Simulation summary

formula, symmetry, system, method, remark, result, experiment
PtCd5, P-6m2, -, HISS, -, D(E) averaged from about 0.2 eV below to about 0.2 eV above EF 0.251 states/eV per atom, -
NaLiAg2HfS4, P-42m, "+2% biaxial strain in the (001) plane, other dimensions held", rev-vdW-DF2, -, computed band gap 1.55 eV, -
Sc3Al2N5, R-3m, "+3% biaxial strain in the (0001) plane, other dimensions held", r2SCAN meta-GGA, without LO-TO splitting, highest optical phonon frequency at Γ 708 1/cm, -
tetragonal ScZrRh2, P4/mmm, -, r2SCAN meta-GGA, -, bulk resistivity at room temperature 21.2 μΩ cm, -
WC-type NbN, P-6m2, -, PET-OMAD-S (machine-learned potential), -, volume 10.7 Å³/atom, volume = 10.44 Å³/atom (diffraction)
Ca6PdSb2Au3, Immm, -, DFT (PBEsol), -, D(E) averaged from about 0.4 eV below to about 0.4 eV above EF 0.325 states/eV per atom; G_VRH 25.62 GPa; modulus of elasticity (Hill average) 65.43 GPa; Γ-point frequency of the computational cell's topmost phonon branch 214.3 1/cm; mixing enthalpy with respect to Fm-3m Ca2PdAu and Fm-3m Ca2SbAu 10.48 meV per atom; ν (Hill average) 0.277, -
rhombohedral BaCaS2O8, R-3, -, HSE06 hybrid DFT, -, effective mass of electrons 0.48 mₑ, -
tetragonal LaCuIn3, I4mm, -, DFT-LDA, -, volume 22.4 Å³/atom, -
trigonal HfZrSe2Te2, P3m1, -, optB88-vdW, -, volume 29.0 Å³/atom, -
TaMoGe2Si2, Amm2, -, r2SCAN meta-GGA, -, ΔEf -0.23 eV per atom, -
Hf3NbCN3, Pm-3m, -, DFT (PBEsol), -, D(E) averaged from about 0.2 eV below to about 0.2 eV above EF 0.322 states/eV per atom, -
SrSnF6, R-3m, -, DFT (PBEsol), -, ΔEf -3.04 eV per atom, -
tetragonal MgZrZn, P4/nmm, "+3.6% equibiaxial strain in (001), other strain components zero", HSE06 hybrid DFT, -, lowest Γ-point phonon frequency excluding acoustic modes (imaginary reported as negative) 79.72 1/cm, -
Mg3HgS4, P-43m, at 3 GPa, HSE06 hybrid DFT, -, computed minimum direct band gap 3.154 eV, -
triclinic AlBr2I, P-1, at 2 gigapascals, r2SCAN+D3(BJ), -, cell length a 6.655 Å; lattice constant b 6.685 Å; c lattice constant 7.354 Å; theoretical density 4.217 g/cm³; mean distance to the closest neighbouring atom 2.331 Å; average Al-site bond length (2 nearest neighbors) 2.246 Å, -
BaTe, P63/mmc, at 1.5 GPa, r2SCAN+D4, -, static k value 11.2, -
trigonal ordered ZrS1.5Te0.5, P3m1, "biaxial ε∥ = -1%, (0001) plane", DFT-LDA, -, computed band gap 0.00 eV, -
trigonal Au4In3GaO8, P-3m1, -, PET-MAD-S 1.6 (machine-learned potential), -, lowest Γ-point phonon frequency excluding acoustic modes (imaginary reported as negative) 17.53 1/cm, -
ZrTi3Ta4Si4, Amm2, -, r2SCAN+SOC, -, volume 17.0 Å³/atom, -
Al4SnSiSe2, I-4, -, r2SCAN-L, -, ΔEf -0.32 eV per atom, -
Zr2Cu2GeSiAs2, P-4m2, -, r2SCAN+D3(BJ), -, ΔEf -0.71 eV per atom, -
orthorhombic Hf2N2Te, Immm, -, HSE06 hybrid DFT, -, computed minimum direct band gap 1.566 eV, -
rhombohedral SrAg2PbCl6, R-3, -, r2SCAN meta-GGA, -, effective mass of electrons 0.73 mₑ, -
CsRbCd2P2, P4mm, -0.8% biaxial strain in the (001) plane, r2SCAN+D4+SOC, -, computed minimum direct band gap 0.952 eV, -